{"compound": "Ni2Si0.375Ge0.625O4", "space_group": "#227", "system": "random mixed crystal", "method": "r2SCAN+U", "volume [Å3/atom]": 9.7}
{"compound": "USeCl", "space_group": "P-1", "method": "r2SCAN+rVV10", "volume [Å3/atom]": 28.7}
{"compound": "BiSbTe3", "space_group": "#166", "system": "random mixed crystal", "method": "r2SCAN+rVV10", "volume [Å3/atom]": 34.0}
{"compound": "Ca2TiSiO6", "space_group": "#225", "method": "DFT (r2SCAN)", "volume [Å3/atom]": 10.2, "experiment": "volume = 10.17 Å³/atom (diffraction)"}
{"compound": "CuAl(Te1−xSex)2 (x = 0.75)", "space_group": "#122", "system": "random mixed crystal", "method": "r2SCAN+rVV10", "volume [Å3/atom]": 22.7}
{"compound": "Ta2S (tantalum sulfide)", "space_group": "#129", "method": "r2SCAN+rVV10", "volume [Å3/atom]": 16.9, "experiment": "Ta2S (Pbcm): volume = 17.35 Å³/atom (diffraction)"}
{"compound": "Sr3VPO8", "space_group": "#166", "system": "random mixed crystal", "method": "DFT (r2SCAN)", "volume [Å3/atom]": 13.4}
{"compound": "NbxMn1−xRh (x = 0.25)", "space_group": "#221", "system": "random mixed crystal", "method": "DFT (r2SCAN)", "volume [Å3/atom]": 14.6}